Simulation summary

Crystal & Space group & System & Functional & Remark & Result & experiment \\
\hline
GaB3N2As2 & Amm2 & on the lattice of GaB3N2P2 & DFT-LDA & - & near-Fermi-level density of states (DOS, window half-width ≈ 0.2 eV) 0.072 states/eV per atom & - \\
monoclinic Sc$_{2}$YAlO$_{6}$ & Cm & - & DFT (PBEsol) & - & volume 11.9 Å³ per atom & - \\
Ga4AsSb3 & P-43m & - & DFT (PBEsol) & doubtful & near-Fermi-level density of states (DOS, window half-width ≈ 0.2 eV) 0.023 states/eV per atom & - \\
cubic GeTiO$_{4}$ & F$\bar{4}$3m & - & DFT (PBEsol) & - & electron effective mass 4.28 m_e & - \\
In2GaAl3N6 & P3m1 & - & rSCAN & - & electron effective mass 0.36 m_e & - \\
In4TeSe2S & P3m1 & - & PET-MAD-S 1.6+D3(BJ) (machine-learned potential) & - & elastic modulus C$_{44}$ 9.35 GPa; Hill-averaged Poisson ratio 0.275 & - \\
orthorhombic Ca$_{3}$LaTaAl$_{3}$O$_{12}$ & Amm2 & keeping the Sr$_{3}$LaTaAl$_{3}$O$_{12}$ lattice & DFT (PBEsol) & - & near-Fermi-level density of states (DOS, window half-width ≈ 0.4 eV) 0.245 states/eV per atom & - \\
monoclinic HfZrSnGeO$_{8}$ & Pm & -0.5% strain applied along the [001] axis & DFT (PBEsol) & - & hole effective mass (harmonic mean over directions) 1.727 m_e; E$_{strained}$ − E$_{unstrained}$ 0.149 meV/atom; tension-positive uniaxial stress -0.692 GPa & - \\
Hf3Nb2N5 & R-3m & at 12 GPa & DFT (r2SCAN) & - & relative change in volume ΔV/V$_{0}$ -3.627 % & - \\
hexagonal diamond Sn & P63/mmc & - & GFN1-xTB (tight binding) & - & volume 34.5 Å³ per atom & Sn (I41/amd): volume = 27.06 Å³/atom (298 K, diffraction) \\
orthorhombic Na$_{3}$AgS$_{2}$ & Ibam & ε$_{biax}$ = -0.5% in the (001) plane & DFT (PBEsol) & - & hole effective mass (harmonic mean over directions) 1.254 m_e; E$_{strained}$ − E$_{unstrained}$ 0.265 meV/atom; mean in-plane normal stress in the tension-positive convention -0.259 GPa & - \\
inverse spinel Fe$_{3}$O$_{4}$ & - & under 4 GPa & PET-OMat-S (machine-learned potential) & - & volume 10.3 Å³ per atom & Fe3O4 (Fd-3m) at ambient pressure: volume = 10.57 Å³/atom (diffraction) \\